{"formula": "cubic BaTiO3", "sg": "No. 221", "case": "biaxially strained by +0.8% in the (001) plane", "xc": "HSE06", "theoretical E_g [eV]": 3.02, "expt.": "unstrained BaTiO3 (Pm-3m): band gap = 3.41 eV (thermal gap from high-temperature equilibrium conductivity (above 600 C), conductivity minimum vs PO2)"}
{"formula": "rock-salt NaCl", "case": "under uniaxial strain of +3% in the [111] direction", "xc": "GW (G₀W₀@PBE)", "theoretical E_g [eV]": 8.00, "expt.": "unstrained NaCl (Fm-3m): band gap = 9.0 eV (approximate value)"}
{"formula": "NbRuCo", "sg": "No. 74", "case": "biaxially strained by +2% in the (100) plane", "xc": "PBE", "theoretical E_g [eV]": 0.00}
{"formula": "ordered Al0.25Ga0.75N", "sg": "No. 8", "case": "Cm-type order, 46% pairs of dissimilar atoms", "xc": "HSE06@PBE", "theoretical E_g [eV]": 3.77, "expt.": "Al0.25Ga0.75N (alloy, amorphous): optical gap = 4.1 eV (film, from transmission cutoff near 300 nm, UV-visible transmission)"}
{"formula": "Ag2As2S3Te3", "sg": "Cm", "case": "on the lattice of Ag2Sb2S3Te3", "xc": "PBEsol", "theoretical E_g [eV]": 0.00}
{"formula": "PbTiO4", "sg": "No. 65", "xc": "SCAN", "theoretical E_g [eV]": 1.17}
{"formula": "ordered MoSe1.5Te0.5", "sg": "No. 164", "xc": "LDA", "theoretical E_g [eV]": 0.19, "expt.": "MoSe1.5Te0.5 (alloy, P63/mmc): optical gap = 1.42 eV (1 layer, photoluminescence peak)"}
{"formula": "HfNb5CN5", "sg": "No. 156", "case": "pressurized to 12 GPa", "xc": "TPSS", "theoretical E_g [eV]": 0.00}
{"formula": "GeSb2Te4", "case": "sheet, +2% uniaxial strain along a shortest lattice vector, other dimensions held", "xc": "HSE06@PBE", "theoretical E_g [eV]": 1.04}
{"formula": "Ba2PbTiO6", "sg": "P4mm", "xc": "PBE", "remark": "doubtful", "theoretical E_g [eV]": 0.90}
{"formula": "Ba2Bi", "sg": "No. 139", "xc": "PBEsol", "theoretical E_g [eV]": 0.00}
{"formula": "Ga5P3As2", "sg": "R3m", "xc": "HSEsol", "theoretical E_g [eV]": 1.66, "expt.": "GaAs0.4P0.6 (alloy, F-43m): band gap = 2.1 eV (300 K)"}
{"formula": "cubic SrF2", "sg": "Fm-3m", "case": "+1% biaxial strain in the (110) plane", "xc": "HSE06@PBE", "theoretical E_g [eV]": 9.01}
{"formula": "Sn3ZnO4", "sg": "No. 25", "case": "biaxially strained by +3% in the (001) plane", "xc": "PBE0@PBE", "theoretical E_g [eV]": 2.10}
{"formula": "PbSnO3", "sg": "No. 38", "xc": "HSE06", "theoretical E_g [eV]": 2.31, "expt.": "PbSnO3 (Fd-3m): band gap = 2.8 eV (powder, UV-vis diffuse reflectance)"}
{"formula": "AlBN2", "sg": "Amm2", "xc": "r²SCAN0", "theoretical E_g [eV]": 4.70}
{"formula": "CuSe", "case": "free-standing 2D crystal, keeping the FeSe lattice", "xc": "HSE06", "theoretical E_g [eV]": 0.00}
{"formula": "Al2NP", "sg": "No. 156", "case": "keeping the Ga2NP lattice", "xc": "PBE+D3", "theoretical E_g [eV]": 0.00}
{"formula": "ordered Hf0.5Zr0.5SeTe", "sg": "No. 164", "case": "biaxially strained by -1.5% in the (0001) plane", "xc": "LDA", "theoretical E_g [eV]": 0.00}
{"formula": "ordered Sn1.5Ge0.5SiN4", "sg": "No. 44", "case": "under +1.12% shear between [001] and [010]", "xc": "LDA", "theoretical E_g [eV]": 1.01}
{"formula": "Ni2CoInBi", "sg": "No. 156", "xc": "PBEsol", "theoretical E_g [eV]": 0.00}
{"formula": "Sr2TiSnO6", "sg": "No. 124", "xc": "PBE", "theoretical E_g [eV]": 2.47}
{"formula": "Ta2VMn", "sg": "No. 10", "xc": "LDA", "theoretical E_g [eV]": 0.00}
{"formula": "TiSi", "sg": "No. 221", "xc": "r2SCAN", "theoretical E_g [eV]": 0.00, "expt.": "TiSi (Pnma): band gap = 0 eV (metallic, no gap)"}
{"formula": "CdZnNbVO7", "sg": "P1", "case": "-2% biaxial strain in the (001) plane", "xc": "PBEsol0", "theoretical E_g [eV]": 5.16}
{"formula": "CsSrI3", "sg": "No. 221", "xc": "HSE06@PBE", "theoretical E_g [eV]": 4.49}
{"formula": "Ba3SrSn4O12", "sg": "Pmm2", "xc": "PBE+D3(BJ)", "theoretical E_g [eV]": 1.13}
{"formula": "YAlO3", "sg": "No. 167", "xc": "GW (G₀W₀@PBE)", "theoretical E_g [eV]": 7.15}
{"formula": "ScAlO3", "sg": "R32", "xc": "LDA", "theoretical E_g [eV]": 4.22}
{"formula": "rutile TiO2", "sg": "P42/mnm", "case": "-1.5% biaxial strain in the (100) plane", "xc": "TPSS", "theoretical E_g [eV]": 2.03, "expt.": "unstrained TiO2 (rutile, P42/mnm): band gap = 3.05 eV (298 K)"}
{"formula": "4H-SiC", "sg": "P63mc", "case": "started as P63mc (form 2)", "xc": "HSE06@PBE", "theoretical E_g [eV]": 3.19, "expt.": "band gap = 3.26 eV (4H, indirect)"}
{"formula": "GaNbO4", "sg": "Pmc21", "case": "+2.25% shear strain between [100] and [010]", "xc": "HSE06@PBE", "theoretical E_g [eV]": 4.32}